Simulation summary

YZnSn2 [P4/nmm, no. 129] (uniaxial strain ∥ [100]: +3.6%) was studied in DFT (r2SCAN), where its unit-cell edge length c equals 9.784 Å, its crystallographic density D_x equals 6.889 g/cm^3, its mean nearest-neighbour (NN) spacing equals 2.961 Å, its distance from zinc to the closest atom in its first coordination shell equals 2.775 Å, its maximum first-shell Zn–neighbour separation r_max equals 3.322 Å and its average lateral strain equals -1.020 %.
Sc2Ti2Ir3 [R-3m, no. 166] (uniaxial strain ∥ [1-100]: +1.5%) was studied in DFT (PBEsol), where its unit-cell edge length c equals 21.83 Å, its crystallographic density D_x equals 10.52 g/cm^3, its mean nearest-neighbour (NN) spacing equals 2.656 Å, its distance from iridium to the closest atom in its first coordination shell equals 2.595 Å, its maximum first-shell Ir–neighbour separation r_max equals 3.030 Å and its average lateral strain equals -0.507 %.
γ-molybdenum monocarbide [P-6m2, no. 187] (uniaxial strain ∥ [1-100]: +1%) was studied in DFT (r2SCAN), where its unit-cell edge length c equals 2.814 Å, its crystallographic density D_x equals 8.620 g/cm^3, its mean nearest-neighbour (NN) spacing equals 2.194 Å, its distance from carbon to the closest atom in its first coordination shell equals 2.194 Å, its maximum first-shell C–neighbour separation r_max equals 2.202 Å and its average lateral strain equals -0.200 %. In experiments on unstrained MoC (WC type, P-6m2), the density is 8.774 g/cm³ (298 K, theoretical, from lattice constants). In experiments on unstrained MoC (simple hexagonal, P-6m2), a = 2.9, c = 2.81 Å.
Within DFT (r2SCAN), In2Ga3N5 [R3m, no. 160] (uniaxial strain ∥ [11-20]: +1%) is found to have a unit-cell edge length c of 41.00 Å, a crystallographic density D_x of 6.431 g/cm^3, a mean nearest-neighbour (NN) spacing of 1.995 Å, a distance from indium to the closest atom in its first coordination shell of 2.101 Å, a maximum first-shell In–neighbour separation r_max of 2.176 Å and an average lateral strain of -0.276 %.
Mg2ZrTiO6 [R3, no. 146] ((11-20) in-plane biaxial strain of +3%) was studied in DFT (r2SCAN), where its unit-cell edge length c equals 14.41 Å, its crystallographic density D_x equals 4.199 g/cm^3, its mean nearest-neighbour (NN) spacing equals 1.971 Å, its distance from titanium to the closest atom in its first coordination shell equals 1.884 Å, its maximum first-shell Ti–neighbour separation r_max equals 2.183 Å and its strain perpendicular to the (11-20) plane equals -2.225 %.
MnCu4Al5 [P4/mmm, no. 123] ((100) in-plane biaxial strain of -0.75%) was studied in DFT (PBEsol), where its unit-cell edge length c equals 14.37 Å, its crystallographic density D_x equals 5.820 g/cm^3, its mean nearest-neighbour (NN) spacing equals 2.525 Å, its distance from copper to the closest atom in its first coordination shell equals 2.537 Å, its maximum first-shell Cu–neighbour separation r_max equals 2.995 Å and its strain perpendicular to the (100) plane equals 0.945 %.
Within hybrid DFT (HSE06), 3R-LaCuO2 ((10-10) in-plane biaxial strain of -0.8%) is found to have a unit-cell edge length c of 16.90 Å, a crystallographic density D_x of 5.433 g/cm^3, a mean nearest-neighbour (NN) spacing of 1.958 Å, a distance from lanthanum to the closest atom in its first coordination shell of 2.430 Å, a maximum first-shell La–neighbour separation r_max of 2.445 Å and a strain perpendicular to the (10-10) plane of 0.697 %. Experimentally, unstrained LaCuO2 (delafossite, R-3m) has a = 3.833, c = 17.092 Å.
K4HgP2 [R-3m] (-0.5% biaxial strain in the (11-20) plane) was studied in DFT (r2SCAN), where its unit-cell edge length c equals 27.00 Å, its crystallographic density D_x equals 2.798 g/cm^3, its mean nearest-neighbour (NN) spacing equals 2.902 Å, its distance from phosphorus to the closest atom in its first coordination shell equals 2.392 Å, its maximum first-shell P–neighbour separation r_max equals 2.392 Å and its strain perpendicular to the (11-20) plane equals 0.306 %. Experimentally, unstrained K4HgP2 (R-3m) has a = 5.671, c = 26.977 Å (diffraction).